Calculated properties

| Compound | Space group | measured | Method | Volume [Å3/atom] |
|---|---|---|---|---|
| PdIrLa2 | Amm2, #38 | - | GGA-PBEsol | 24 |
| NiMg2SO3 | Amm2, #38 | - | GGA-PBEsol | 11 |
| MgLa2 | Cmcm | - | r2SCAN+D4 | 34 |
| TaB | P2_1/m, #11 | TaB (Cmcm): volume 11.21 Å³/atom (diffraction) | r²SCAN | 11 |
| Lu3Au5 | P-62m | - | HSE06 | 21 |
| Au2In3Sb2P3 | Cm, #8 | - | GGA-PBEsol | 21 |
| VO2 | C2/m | VO2 (P21/c): volume 9.79 Å³/atom (diffraction) | MACE-MPA-0 (machine-learned potential) | 11 |
| α-TiCl3 | - | volume 24.04 Å³/atom (diffraction) | rev-vdW-DF2 | 22 |
| Ga2PtLaGe | Fmm2, #42 | - | SevenNet-l3i5 (machine-learned potential) | 20 |
| CuBi | Pmma | - | LDA | 21 |
| Cu2Nb | P6/mmm, #191 | - | r2SCAN+SOC | 14 |
| Pt4PdCu4 | I4/mmm | - | r²SCAN | 14 |